Simulation summary

Q: What does r²SCAN give for Ge1 La2 Ru1 (Amm2, #38)?
A: The atomic volume is 25.6 A^3/atom.

Task: estimate the vdW-DF-C09 result for Hg2 S1 Se4 Zn3 (R3m, #160) (+2.4% biaxial strain in the (11-20) plane).
Answer: atomic volume 24.6 A^3/atom

Q: What does r2SCAN+D3(BJ)-ATM give for In4GaP4As (I-4m2)?
A: The atomic volume is 24.8 A^3/atom.

Q: What does HSE give for Al2 As4 In5 P3 (R3m, #160)?
A: The atomic volume is 25.6 A^3/atom.

Q: What does GGA-PBEsol give for RbLaTl2I6 (R3)?
A: The atomic volume is 47.9 A^3/atom.

Q: What does rev-vdW-DF2 give for Pb4 S1 Se3 (R-3m, #166)?
A: The atomic volume is 29.8 A^3/atom.

Task: estimate the LDA result for GaAl6Sb7 (I-4m2).
Answer: atomic volume 28.7 A^3/atom

Q: What does r²SCAN give for Au3 Br1 Se3 Te1 (R3m, #160)?
A: The atomic volume is 28.4 A^3/atom.

Q: What does WC give for Cl2 Cs3 I1 (P-3m1, #164)?
A: The atomic volume is 45.7 A^3/atom.

Task: estimate the HSE result for Cu1 Ni3 Pd1 Sc1 (R3m, #160).
Answer: atomic volume 12.9 A^3/atom

Q: What does r2SCAN+rVV10 give for S1 Se1 Sn1 (I2<sub>1</sub>2<sub>1</sub>2<sub>1</sub>, #24) (remark: doubtful: it relaxed to a cell whose proportions differ from the given one's by over 8%)?
A: The atomic volume is 28.9 A^3/atom.

Q: What does SCAN give for Ag1 Bi1 Sr1 (P6<sub>3</sub>/mmc, #194)?
A: The atomic volume is 29.7 A^3/atom.
Experiment gives it a volume of 29.10 Å³/atom (diffraction).